Ta2CrN3 (P-6m2, hexagonal), P = 4 GPa by DFT (LDA) → a 2.848 Å, unit-cell parameter c 8.186 Å, D_calc 13.16 g/cm^3, average nearest-neighbour interatomic distance 2.118 Å, average nearest-neighbor distance at the 6-coordinate Ta site 2.172 Å
Sn5Cu3O8 (P4mm, tetragonal) by rVV10 → D_calc 5.655 g/cm^3, average nearest-neighbour interatomic distance 2.109 Å, a 3.884 Å, unit-cell parameter c 17.76 Å, average nearest-neighbor distance at the 2-coordinate Cu site 1.998 Å
Pt7NiGeSi7 (Pm, monoclinic), uniaxial strain ∥ [010]: -1.2% by DFT-PBE → atomic volume 15.1 Å³ per atom
PdNi7 (Pmmm), -0.75% biaxial strain in the (001) plane by DFT-PBE → atomic volume 11.4 Å³ per atom
ZrNb5 (P2/m), +0.75% uniaxial strain along [010] by ADP (force field) → atomic volume 18.5 Å³ per atom
NbTiN2 (P-6m2) by DFT (r2SCAN) → D_calc 6.791 g/cm^3, average nearest-neighbour interatomic distance 2.179 Å, a 2.929 Å, unit-cell parameter c 5.556 Å, average nearest-neighbor distance at the 6-coordinate Ti site 2.170 Å
Co3Ni2Si10 (C2/m, monoclinic), +1.2% equibiaxial strain in (001) by DFT-PBE → atomic volume 13.1 Å³ per atom
ordered CdSe0.5Te0.5 (P-4m2, tetragonal), +1% equibiaxial strain in (001) by DFT-PBEsol → a 4.503 Å, unit-cell parameter c 6.178 Å, D_calc 5.720 g/cm^3, average nearest-neighbour interatomic distance 2.701 Å, shortest center-to-vertex distance in the Cd coordination polyhedron 2.670 Å, distance from cadmium to the furthest atom in its first coordination sphere 2.793 Å
CoAg (Cmmm, orthorhombic) by DFT-PBEsol → DOS at E_F 1.145 states/eV per atom, mean magnitude of the group velocity on the Fermi surface 3.105 10⁵ m/s, spin polarisation near the Fermi level -74.27 %, maximum local spin moment 1.734 μ_B
tetragonal perovskite BaTiO3 by PBE0 → calculated direct band gap 4.523 eV; vs lab value: smallest direct gap = 3.05 eV (298 K, optical absorption)
ordered Hf0.5Zr0.5O2 (Pc, monoclinic) by WC → calculated band gap 3.86 eV
CuAuSn8 (C222, orthorhombic) by MACE-MPA-0 (machine-learned potential) (remark: without LO-TO splitting) → highest phonon wavenumber at q = 0 (without LO–TO splitting) 130 cm^-1
ThPd2Ge2 (I4/mmm, tetragonal) by DFT (LDA) → density of electronic states g(E) within roughly 0.2 eV on either side of the Fermi level 0.450 states/eV per atom
HoNi5As3 (Cmcm, orthorhombic) by DFT-PBE → a 3.671 Å, b lattice parameter 12.19 Å, unit-cell parameter c 11.73 Å
2H-ZnS by DFT (r2SCAN) → atomic volume 19.6 Å³ per atom; vs lab value: volume = 19.81 Å³/atom (diffraction)
LaScNb2O8 (I-4, tetragonal), +3% strain along the [001] axis, no transverse cell relaxation by DFT-PBE (remark: doubtful) → harmonic mean of the directional hole effective masses 1.755 m_e